First-principles data

Ga6AlAsSb6 (Imm2), -0.5% uniaxial strain along [100]
functional: r²SCAN
volume per atom: 27.9 Å^3/atom

CoSe (P63/mmc)
functional: r²SCAN
volume per atom: 14.4 Å^3/atom
expt.: volume 15.12 Å³/atom (diffraction)

HfZrO4 (hafnium zirconate) (Pmn21), -3% uniaxial strain along [100]
functional: PET-OMAD-S (machine-learned potential)
volume per atom: 9.7 Å^3/atom

Tl2GeS (I-42d)
functional: SG4
volume per atom: 29.7 Å^3/atom

hexagonal palladium monotelluride, -2.25% uniaxial strain along [0001]
functional: r²SCAN
volume per atom: 21.6 Å^3/atom
expt.: unstrained PdTe (P63/mmc): volume 21.17 Å³/atom (diffraction)

Y4Hf3ZrAs4 (C2/m)
functional: PET-OMat-S (machine-learned potential)
volume per atom: 22.1 Å^3/atom

InN (F-43m), +2.4% biaxial strain in the (001) plane
functional: GFN1-xTB (tight binding)
volume per atom: 17.8 Å^3/atom
expt.: unstrained InN (P63mc): volume 15.39 Å³/atom (diffraction)

KAuTe2 (P4/mbm)
functional: r²SCAN
volume per atom: 34.1 Å^3/atom

HfMoNi6 (P-6m2)
functional: r²SCAN
volume per atom: 12.0 Å^3/atom

MoNb3C2N2 (P3m1)
functional: optB86b-vdW
volume per atom: 11.0 Å^3/atom

Au3In (P63/mmc)
functional: PET-MAD-S 1.6 (machine-learned potential)
volume per atom: 18.6 Å^3/atom
expt.: Au3In (Pmmn): volume 17.98 Å³/atom (diffraction)

diamond cubic elemental silicon (Fd-3m)
functional: LAK
volume per atom: 20.4 Å^3/atom
expt.: volume 20.02 Å³/atom (298 K, diffraction)

Heusler Rh2CuSn (Fm-3m)
functional: mBEEF
volume per atom: 14.4 Å^3/atom
expt.: volume 14.51 Å³/atom (diffraction)

Mg3TiRh4 (P4/mmm)
functional: MS1
volume per atom: 14.6 Å^3/atom

InAl4N5 (Imm2), -2% biaxial strain in the (001) plane
functional: PET-MAD-S 1.6 (machine-learned potential)
volume per atom: 11.1 Å^3/atom

HfNiZn2 (F-43m)
functional: r²SCAN
volume per atom: 14.4 Å^3/atom

MgYCuP2 (P3m1)
functional: r²SCAN
volume per atom: 18.9 Å^3/atom

CdTe (cadmium(II) telluride) (R3m)
functional: SCAN+rVV10
volume per atom: 34.5 Å^3/atom
expt.: CdTe (F-43m): volume 34.01 Å³/atom (diffraction)

Ag2Ga2GeO6 (C2/m), at 3 GPa
functional: GGA-PBEsol
volume per atom: 12.3 Å^3/atom

K2BiIO6 (Fm-3m)
functional: r²SCAN
volume per atom: 14.7 Å^3/atom

CsRbK2I4 (P2/m)
functional: r2SCAN+rVV10
volume per atom: 47.9 Å^3/atom

RbCsMgBrCl3 (I4mm), +3% biaxial strain in the (001) plane
functional: LAK
volume per atom: 32.3 Å^3/atom

ZnSn (Pm-3m)
functional: r2SCAN+SOC
volume per atom: 21.3 Å^3/atom

SrCa3Rh4Sn4 (I4mm)
functional: HSE06
volume per atom: 23.9 Å^3/atom